Calculated properties

r2SCAN predicts that Mg₅Se₂Te₃ [I4̄m2, no. 119] (remark: doubtful) has an orientationally averaged effective hole mass (harmonic average) of 0.587 m_e.

r²SCAN+rVV10 predicts that SnCdTe₂ [P3m1, no. 156] ((0001) in-plane biaxial strain of -1.5%) has a ΔE vs. the undeformed cell of 2.847 meV atom⁻¹ and an avg. in-plane stress (+ = tension) of -0.829 GPa.

PBEsol gives Pd₂InF₈ [C2/m, no. 12] an electronic density of states near the Fermi level (within about 0.4 eV) of 0.263 states/eV per atom, a Voigt–Reuss–Hill shear modulus of 17.66 GPa, a Hill Young's modulus EH of 46.09 GPa, a Poisson's ratio (Hill) of 0.305, a longitudinal wave velocity of the polycrystalline aggregate of 3.477 km/s and a vt (polycrystal) of 1.841 km/s.

LDA gives CrGe₂ [Fmmm, no. 69] a computed E_gap of 0.00 eV.

r2SCAN gives Ra₄AsP₃H₄ [R3m, no. 160] an enthalpy of formation of -0.82 eV atom⁻¹.

MACE-MPA-0 (machine-learned potential) gives Hf₂TaS₂Se₄ [P3m1, no. 156] (remark: doubtful: it includes the strain energy of another functional's geometry) an enthalpy of formation of -1.20 eV atom⁻¹.

LDA predicts that ZrSnSe₄ [P2/m, no. 10] has an enthalpy of formation of -0.79 eV atom⁻¹.

PBEsol predicts that SrAg2Se2 [I4/mmm] has a K0 of 61 GPa.

r2SCAN predicts that BeZnSnPbAs₄ [I4̄, no. 82] has an enthalpy of formation of -0.19 eV atom⁻¹.

HSE06 gives ilmenite-type ZnMnO₃ a net magnetization of 0.60 μB per atom.

r2SCAN gives HfW2MoSi4 [Pm] an average distance from the Mo site to its 7 nearest neighbors of 2.621 Å.

PBEsol predicts that PtAl₄Si [P4/mmm, no. 123] has a room-temperature resistivity of 18.9 μΩ·cm.

optB88-vdW gives MgHg₃RhNi [C2/m, no. 12] (external pressure of 8 GPa) an electronic density of states near the Fermi level (within about 0.2 eV) of 0.422 states/eV per atom.

HSE06 predicts that Ag₂ZnSiS₂TeSe [Cm, no. 8] has an orientationally averaged effective hole mass (harmonic average) of 0.573 m_e and an enthalpy of mixing ΔH_mix from the Fmm2 end members Ag₂ZnSiS₂Te₂ and Ag₂ZnSiS₂Se₂ of -1.189 meV atom⁻¹.

LDA predicts that CsCl-type LaIn [Pm3̄m, no. 221] has a volume per atom of 28.6 Å³/atom.

AM05 gives BaCaSr₂Au₈ [C2/m, no. 12] an electronic density of states near the Fermi level (within about 0.4 eV) of 0.356 states/eV per atom.

HSE06 gives Ga4AlN4As [I-4m2] (at 20 GPa) an electronic density of states near the Fermi level (within about 0.2 eV) of 0.040 states/eV per atom.

PBEsol gives TaB₂ [P6₃/mmc, no. 194] a K0 of 297 GPa. Measurements on TaB2 (AlB2-type hexagonal, P6/mmm) find a bulk modulus of 336.3 GPa (powder, equation of state from high-pressure X-ray diffraction).

r2SCAN gives Ba₄Te₃S [Pm3̄m, no. 221] a computed E_gap of 2.08 eV.

mTASK predicts that Ca₂AlTaO₆ [Fm3̄m, no. 225] has an electron effective mass of 0.83 m_e.

r2SCAN gives ZrTa3B4 [Pmm2] an electronic density of states near the Fermi level (within about 0.2 eV) of 0.214 states/eV per atom.

HSE06 predicts that MgYPt₂ [P4/mmm, no. 123] has a volume per atom of 18.5 Å³/atom.

rigid-ion Morse (force field) predicts that Zn2ZrTiO6 [R3] has a Voigt–Reuss–Hill shear modulus of 99.18 GPa, a Hill Young's modulus EH of 254.7 GPa, a stiffness matrix element C11 of 333.1 GPa, a stiffness matrix element C12 of 123.2 GPa, a stiffness matrix element C13 of 130.5 GPa and a stiffness matrix element C33 of 332.7 GPa.

rSCAN gives ZnSe [P4₂/mnm, no. 136] a volume per atom of 23.9 Å³/atom. As measured, ZnSe (F-43m) has a volume of 22.55 Å³/atom (diffraction).

PBEsol predicts that NbCo₂Ni [P4/mmm, no. 123] has a K0 of 249 GPa.

MACE-MPA-0 (machine-learned potential) gives AgHg₂BSe₄ [I4̄, no. 82] a Voigt–Reuss–Hill shear modulus of 12.86 GPa, a Hill Young's modulus EH of 35.60 GPa, a stiffness matrix element C11 of 64.26 GPa, a stiffness matrix element C12 of 44.59 GPa, a stiffness matrix element C13 of 45.45 GPa and a stiffness matrix element C33 of 61.14 GPa.

revTPSS predicts that Hf2Se [P63/mmc] has a volume per atom of 20.4 Å³/atom.

PBEsol predicts that Zr₂CuAl [I4/mmm, no. 139] has a K0 of 115 GPa.

HSE06 predicts that InAl₅As₃P₃ [P3m1, no. 156] ((0001) in-plane biaxial strain of -2%) has a computed min. direct gap of 1.955 eV, a ΔE vs. the undeformed cell of 10.10 meV atom⁻¹ and an avg. in-plane stress (+ = tension) of -3.690 GPa.

PBEsol gives L12 TiRh₃ (+1.5% strain applied along the [001] axis) (remark: without LO-TO splitting) a top zone-centre optical mode of 223 cm^-1.

vdW-DF3-opt2 gives Zn3SeC3 [P-6m2] a volume per atom of 13.0 Å³/atom.

SG4 gives BaPtIn₅ [P4/mmm, no. 123] an electronic density of states near the Fermi level (within about 0.2 eV) of 0.379 states/eV per atom.